C<sub>3</sub>SeCl (No. 13); r2SCAN+D4; net spin moment: 0.00 μB/atom
HBO<sub>2</sub> (metaboric acid) (No. 9); r2SCAN, of the electrons alone, at long wavelengths; refraction index: 1.640; refractive index anisotropy (Δn): 0.088 [measured: HBO2 (P-43n): refractive index 1.616 (powder, at 589 nm, grain immersion)]
CuAuThTe<sub>3</sub> (No. 63); r2SCAN+rVV10; density: 9.09 g cm⁻³; signed distance to the hull of all other phases (positive above): 167 meV/atom; cohesive energy (E<sub>coh</sub>): 4.25 eV per atom
Pb2ScF7 (Immm); r2SCAN, of the electrons alone, at long wavelengths; refraction index: 1.839; refractive index anisotropy (Δn): 0.027
PdGe (palladium monogermanide) (No. 198); DFT (r2SCAN); formation energy per atom: -0.27 eV per atom
La<sub>2</sub>Cd<sub>3</sub>In (No. 25), no spin; DFT (r2SCAN); density: 7.25 g cm⁻³; density of states at the Fermi energy: 0.759 per eV per atom
La<sub>4</sub>O<sub>4</sub>Se<sub>3</sub> (No. 38); DFT (r2SCAN); ε<sub>s</sub>: 23.6
α-Mg3Bi2 (P-3m1); r2SCAN+rVV10; density: 5.91 g cm⁻³; signed distance to the hull of all other phases (positive above): -75 meV/atom; cohesive energy (E<sub>coh</sub>): 2.42 eV per atom [measured: density 5.945 g/cm³ (298 K)]
NpS<sub>3</sub> (neptunium trisulfide) (No. 11); DFT-LDA; TDDFT absorption depth at 30.4 nm: 31.4 nm; TDDFT absorption depth at 58.4 nm: 14.9 nm; TD-DFT reflectivity R at λ = 30.4 nm: 0.54 %; TD-DFT reflectivity R at λ = 58.4 nm: 8.3 %; attenuation length at λ = 30.4 nm normalized to its value at λ = 58.4 nm: 2.1
ordered GeAs<sub>0.5</sub>P<sub>0.5</sub> (No. 62); r2SCAN+D4; computed monolayer E<sub>g</sub>,dir − E<sub>g</sub>: 0.02 eV; ionisation energy of a free-standing layer: 5.81 eV; vacuum-level shift from one side of a freestanding layer to the other: 0.00 eV; computed band gap shift of the free-standing single layer relative to the bulk: 1.63 eV; 2D magnetization M<sub>2D</sub> of a freestanding layer: 0 μB per nm²
Ag<sub>2</sub>MnZrS<sub>4</sub> (No. 6); r2SCAN+rVV10, at 0 K, by one route; P<sub>s</sub>: 28.2 μC/cm2
BaHgSe<sub>2</sub> (No. 62); r2SCAN+rVV10; average volume per atom: 30.4 Å³ per atom [measured: BaHgSe2 (Pmc21): volume 30.76 Å³/atom (153 K, diffraction)]
La<sub>2</sub>C<sub>2</sub>Te (No. 152); DFT (PBEsol); formation energy per atom: -0.78 eV per atom
ordered ZrI<sub>1.5</sub>Br<sub>0.5</sub> (No. 31); r2SCAN+rVV10; average volume per atom: 30.8 Å³ per atom
Hf<sub>2</sub>MoB<sub>6</sub> (No. 166); DFT (r2SCAN); computed E<sub>gap</sub>: 0.00 eV
MgPdGa (No. 194); DFT (r2SCAN); α<sub>sol</sub> (flat surface): 24 %; −Re(ε)/Im(ε) at a wavelength of 633 nm: 1.70; reflectivity at 633 nm: 80 %; visible light transmission (VLT) at 10 nm film thickness: 46 %